B2 TmCd by RPBE → volume 26.2 Å³/atom; vs experiment: volume = 24.21 Å³/atom (diffraction)
rock-salt zirconium(IV) carbide by r2SCAN+rVV10 → volume 13.0 Å³/atom; vs experiment: volume = 12.98 Å³/atom (298 K, diffraction)
francisite (BiCu3O2(SeO3)2Cl) by r2SCAN+rVV10 → volume 14.5 Å³/atom; vs experiment: volume = 14.73 Å³/atom (diffraction)
Rb4Ge(P2S6)2 (C2/c) by BEEF-vdW → volume 30.2 Å³/atom; vs experiment: volume = 27.35 Å³/atom (293 K, diffraction)